Formula, Symmetry, System, expt., Theory, Remark, Result
B8 BaO, -, +1.2% [1-100] uniaxial strain, unstrained BaO (Fm-3m): highest zone-centre phonon = 146 cm⁻¹ (infrared TO mode), HSE06 hybrid DFT, without LO-TO splitting, highest-frequency Γ mode without LO–TO splitting 435 cm⁻¹
Hg7S4Se3, R3m, -, -, Stillinger-Weber (force field), -, lowest optical phonon frequency at Γ (imaginary shown as negative) 20.86 cm⁻¹
BaSrPtO3, C2/m, -, -, DFT (PBEsol), doubtful, static relative permittivity 16.3
Ti3BC3, P4/mmm, cell parameters taken from Sc3BC3, -, DFT (PBEsol), -, average nearest-neighbor distance 1.864 angstrom; avg. 1NN shell distance (Ti site) 2.304 angstrom
GaAl2P3, P3m1, -0.8% [0001] uniaxial strain, -, PET-OMAD-S+D3(BJ) (machine-learned potential), -, volume per atom 19.7 Å³/atom
MgScAuCu, F-43m, -, -, MACE-MPA-0 (machine-learned potential), -, volume per atom 17.8 Å³/atom
Y4PSb3, Cmmm, -, -, SCAN, -, DOS within ~0.2 eV of E_F 0.113 states/eV per atom
RbLiZnF6, P312, cell parameters taken from RbLiHgF6, -, DFT (PBEsol), -, lowest optical phonon frequency at Γ (imaginary shown as negative) 53.22 cm⁻¹
NaNO3, R-3c, on the lattice of AgNO3, -, HSE06 hybrid DFT, -, calculated smallest valence-to-conduction band gap at the same k-point 5.405 eV
ScGaAlN3, P3m1, +1% [1-100] uniaxial strain, -, DFT-LDA, -, calculated band gap 1.19 eV
Sc4Te3, R-3m, -, -, DFT-LDA, doubtful: it includes the strain energy of another functional's geometry, formation energy per atom -0.94 eV/atom
PbSn5Te6, C2/m, -, -, PET-MAD-S 1.6 (machine-learned potential), -, modulus of rigidity (Hill average) 20.49 GPa; VRH-averaged elastic modulus E 52.09 GPa; Voigt-Reuss-Hill Poisson ratio ν_VRH 0.271; longitudinal wave speed c_L in a polycrystal 3.153 km/s; S-wave velocity of the polycrystalline material 1.767 km/s; θ_D^el 182.5 K
Mg4SeTe3, R3m, -2.4% biaxial strain in the (0001) plane, -, DFT (PBEsol), -, lowest optical phonon frequency at Γ (imaginary shown as negative) 26.11 cm⁻¹; ε_∞ (isotropic average) 5.498; zero-frequency electronic refractive index (directional average) 2.345; n_e − n_o 0.008
ordered In0.25Ga0.25Al0.5Sb, Amm2, -, -, PET-OMAD-S (machine-learned potential), -, θ_D^el 244.2 K
RbKAuAs, P21/m, -0.75% biaxial strain in the (010) plane, -, optB88-vdW, -, E_strained − E_unstrained 0.520 meV atom⁻¹; mean in-plane stress (negative in compression) -0.364 GPa
Sr2ScTaO6, P4/mmm, -, -, HSE06+BSE, -, index of refraction at 589 nm (excitons included) 2.226
AlB4N3P2, R3m, -, -, r2SCANh, -, calculated band gap 1.27 eV
W3Ta, Pmm2, -, -, SevenNet-0 (machine-learned potential), -, bulk elastic modulus 294 GPa
cubic AlSb, -, ε_biax = -3.6% in the (001) plane, "unstrained AlSb (sphalerite, F-43m): density = 4.218 g/cm³", r2SCAN meta-GGA, -, mass density 4.352 g/cm^3; average nearest-neighbor distance 2.644 angstrom; minimum distance from Sb to its nearest neighbors 2.644 angstrom; longest Sb–X distance (X = first-shell neighbor) 2.644 angstrom; lattice strain Δd/d_0 of the (001) planes 3.325 %
NiAs-type ScTe, -, +3% [11-20] uniaxial strain, -, HSE06 hybrid DFT, -, lowest optical phonon frequency at Γ (imaginary shown as negative) 119.3 cm⁻¹
NiAu2Zn, I-4m2, -, -, MACE-MPA-0 (machine-learned potential), -, volume per atom 15.3 Å³/atom
Cs4TlI3Cl2, P1, -, -, HSE06 hybrid DFT, doubtful: it includes the strain energy of another functional's geometry, enthalpy of mixing ΔH_mix from the I4 end members Cs4TlCl5 and Cs4TlI5 12.15 meV atom⁻¹
Mg7Ga, Fm-3m, -, -, PET-MAD-S 1.6 (machine-learned potential), -, lowest optical phonon frequency at Γ (imaginary shown as negative) 93.51 cm⁻¹
PbSc2RuO6, R3, ε_biax = +1% in the (0001) plane, -, r2SCAN meta-GGA, without LO-TO splitting, highest-frequency Γ mode without LO–TO splitting 623 cm⁻¹